[GGA-PBEsol] rutile TiO2: volume = 10.3 Å³ per atom [experiment: volume 10.39 Å³/atom (diffraction)]
[AM05] TiN: volume = 9.3 Å³ per atom [experiment: volume 9.49 Å³/atom (diffraction)]
[PBE+D3(BJ)] MgI2 (R-3m), biaxially strained by -1.5% in the (0001) plane: volume = 32.9 Å³ per atom [experiment: unstrained MgI2 (P-3m1): volume 34.18 Å³/atom (150 K, diffraction)]
[PBE+U] V6Mo2FeO18 (C2): volume = 13.9 Å³ per atom
[GGA-PBEsol] ordered Mg0.75Zn0.25O (Cmmm): volume = 9.4 Å³ per atom
[PBE+D3] AuCu3-type LaTl3: volume = 28.1 Å³ per atom
[GGA-PBEsol] ScTaO4 (Cmmm), at 15 GPa: volume = 11.1 Å³ per atom
[Stillinger-Weber (force field)] CdHgSSe (Pmm2), biaxially strained by +2.4% in the (001) plane: volume = 27.0 Å³ per atom
[GGA-PBEsol] TaNb2N3 (C2/m), at p = 10 GPa: volume = 10.2 Å³ per atom
[PBEsol+U] WTiO4 (I-4m2), biaxially strained by -1% in the (001) plane: volume = 10.9 Å³ per atom
[MACE-MPA-0 (machine-learned potential)] ordered In0.8Ga0.2P (Imm2), -3.6% uniaxial strain parallel to [001]: volume = 25.3 Å³ per atom
[PET-OMat-S (machine-learned potential)] In5P3As2 (R3m), +1.2% biaxial strain in the (0001) plane: volume = 28.2 Å³ per atom
[r²SCAN] Ru7Co (P4/mmm), +0.8% uniaxial strain parallel to [001]: volume = 13.2 Å³ per atom
[GGA-PBE] Hf2TiS6 (Immm): volume = 19.3 Å³ per atom
[MACE-MPA-0 (machine-learned potential)] ordered Sn0.5Ge0.5S (Cm): volume = 23.2 Å³ per atom
[GGA-PBEsol] ordered ZnS0.8Se0.2 (R3m), at p = 3 GPa: volume = 19.1 Å³ per atom
[r²SCAN] PtCuAl4 (Cmmm), at p = 6 GPa: volume = 16.0 Å³ per atom
[rVV10] GaB2N3 (R32): volume = 11.1 Å³ per atom
[r²SCAN] MgTiS3 (Cm): volume = 20.0 Å³ per atom
[GGA-PBEsol] HfSi2O6 (C2): volume = 15.5 Å³ per atom
[GGA-PBE] ordered Sn0.5Ge0.5Te (P4/mmm), biaxially strained by +3% in the (001) plane: volume = 31.9 Å³ per atom
[r2SCAN+D4] Li5BiO (F-43m), at p = 8 GPa: volume = 14.0 Å³ per atom
[GGA-PBEsol] Ge5Sn (R32): volume = 19.7 Å³ per atom
[rev-vdW-DF2] Fe7Ru (P-6m2), at p = 16 GPa: volume = 10.0 Å³ per atom